Simulation summary

Calculations on La2MgRu2 in P4/mbm, No. 127 with r²SCAN yield a volume of 23.3 Å³/atom.
Calculations on a neutral Mg vacancy in MgHgTe2 in R3m with r2SCAN+rVV10 yield a vacancy-induced change in total magnetic moment of 0.00 μ_B.
With HSE06, we obtain for Mg4Nb2O9 in P-3c1 a calculated lowest direct bandgap of 5.38 eV, a mass per unit volume of 4.41 g/cm3 and a decomposition energy (negative if stable) of -21 meV atom⁻¹.
With RPBE, we obtain for Bi2In5Te in Cm, No. 8 (remark: on (20−1)) a RPBE electric double-layer capacitance of 16.9 μF/cm² and a PZC (RPBE) of -0.95 V.
With r²SCAN, we obtain for AuLaS2 in Pbcm, No. 57 (elements: metals) (remark: another defect is cheaper) an energy cost of the most favourable interchange of two atoms of different species of 2.06 eV.
Calculations on TcV8 in I4/mmm, No. 139 with r²SCAN yield a shear elastic modulus of 50 GPa and a Young's modulus E of 140 GPa.
Calculations on Re3Si5U2 in P4/mnc, No. 128 with r²SCAN yield a mass per unit volume of 11.81 g/cm3, a decomposition energy (negative if stable) of -41 meV atom⁻¹, a cohesive energy of the solid of 6.19 eV atom⁻¹ and an electronic density of states at the Fermi level N(EF) of 0.63 per eV per atom.
Calculations on Zr2CuGa3 in Cm with r2SCAN+rVV10 yield a total magnetic moment per atom of 0.00 μB per atom.
With r²SCAN, we obtain for Co5Ti in Cmmm, No. 65 a total magnetic moment per atom of 1.15 μB per atom.
Calculations on Cr9CoB6 in I4/m with r²SCAN yield a maximum local magnetic moment of 1.56 μ_B, a Js of 0.00 T, an absolute value of the spin polarization at EF of 0.00 % and an energy of the lowest non-ferromagnetic order relative to the ferromagnetic state of -21 meV per magnetic atom.
In experiments on PbZrO3 (Pbam), the electronic permittivity is 4.8. Calculations on PbZrO3 in Pbam with r²SCAN yield an ion-clamped dielectric constant (r²SCAN) of 5.63.
Calculations on F5NaTe in Pnma, No. 62 with r2SCAN+rVV10 yield a calculated band gap of 5.86 eV.
With r²SCAN, we obtain for BiNi2Tb5 (001) in I4/mcm, No. 140 (spin polarization neglected) a WF of 3.77 eV.
Calculations on Ba8Bi8In8O48RhSr7 in P1, No. 1 with B3LYP yield a mass per unit volume of 7.04 g/cm3 and a decomposition energy (negative if stable) of 53 meV atom⁻¹.
With r²SCAN, we obtain for CrIn31O32 in I4mm, No. 107 (remark: the magnetic order is undecided) a maximum local magnetic moment of 2.52 μ_B, a Js of 0.03 T and an energy of the lowest non-ferromagnetic order relative to the ferromagnetic state of 0.0 meV per magnetic atom.
Calculations on the (010) surface of Ni9GaB8 in Cmcm (no spin) with r²SCAN yield a surface formation energy of 2.04 J m-2.
Calculations on the (132) surface of ScPt2Si in Cmcm with r²SCAN yield a WF of 4.11 eV.
With r2SCAN+rVV10, we obtain for In2Se5Zn2 in R3m, No. 160 a mass per unit volume of 5.55 g/cm3, a decomposition energy (negative if stable) of 72 meV atom⁻¹ and a cohesive energy of the solid of 3.15 eV atom⁻¹.
With a search for surface states (r2SCAN), we obtain for LuScN2 in R-3m a calculated intrusion of empty surface bands into the bulk gap of 0.00 eV, a calculated band gap narrowing due to occupied surface states of 0.06 eV and a calculated portion of the bandgap spanned by surface states of 0.06 eV.
Calculations on AgAsO3 in R-3, No. 148 with HSE06 yield a calculated lowest direct bandgap of 2.18 eV and a calculated Eg^SOC of 2.14 eV.
With r²SCAN, we obtain for LaPt2Zn9 in I41/amd a total magnetic moment per atom of 0.00 μB per atom.
With GGA-PBEsol, we obtain for Pa15SbN16 in Im-3m a shear elastic modulus of 80 GPa and a Young's modulus E of 213 GPa.
Calculations on BiPtTi6 (100) in Pm-3, No. 200 with r²SCAN (remark: on the Ti side of (100), O next to Ti, H to Pt and Ti) yield a r²SCAN barrier height ΔE‡ for dissociating adsorbed H2O of 0.21 eV, a r2SCAN energy of H2O fragments coadsorbed on neighboring sites of -3.02 eV and an ETS(H2O dissociation, r²SCAN) of -0.843 eV.
Calculations on MoTe (12-30) in P63/m, No. 176 with r2SCAN+rVV10 yield a surface formation energy of 0.19 J m-2.
With r²SCAN, we obtain for Mn3SiW2 in P63/mmc, No. 194 a volume of 12.7 Å³/atom.
With r2SCAN with the RPA's correction, we obtain for theta-CuGa2 a RPA-corrected average energy of a set of vacancies of 0.77 eV.
Calculations on AlFePa in P-62m, No. 189 with r²SCAN yield a current spin polarization (I_maj − I_min)/(I_maj + I_min) of 35 %, a minimum plasma energy ħω_p over all directions of 2.21 eV, a free-carrier plasma frequency along the direction where it is highest of 3.14 eV, a resistivity–MFP product of 19.1 10⁻¹⁶ Ω m², a resistivity–mean free path product along the most favorable axis of 13.1 10⁻¹⁶ Ω m² and a highest ρλ among the transport axes of 24.8 10⁻¹⁶ Ω m².
Calculations on GeSc2Te in R-3m, No. 166 with r2SCAN+rVV10 yield a mass per unit volume of 5.21 g/cm3, a decomposition energy (negative if stable) of 20 meV atom⁻¹, a cohesive energy of the solid of 4.95 eV atom⁻¹ and an electronic density of states at the Fermi level N(EF) of 0.14 per eV per atom.
With r2SCAN+rVV10, we obtain for NiTe2V in Pmna, No. 53 a maximum local magnetic moment of 1.72 μ_B, a Js of 0.00 T, an absolute value of the spin polarization at EF of 0.00 % and an energy of the lowest non-ferromagnetic order relative to the ferromagnetic state of -48 meV per magnetic atom.
With r²SCAN, we obtain for AlGaMg in Pnma, No. 62 an energy cost of the most favourable interchange of two atoms of different species of 0.57 eV.
When S3Sb2 (Pnma) is measured, the volume is 24.16 Å³/atom (diffraction). Calculations on stibnite S3Sb2 in Pnma, No. 62 with r2SCAN+rVV10 yield a volume of 24.7 Å³/atom.
Calculations on double perovskite Ba2CaO6Te with the study of doping limits (r2SCAN, against HSE06's band edges) yield a p-type Fermi level limit above Ev of 0.81 eV.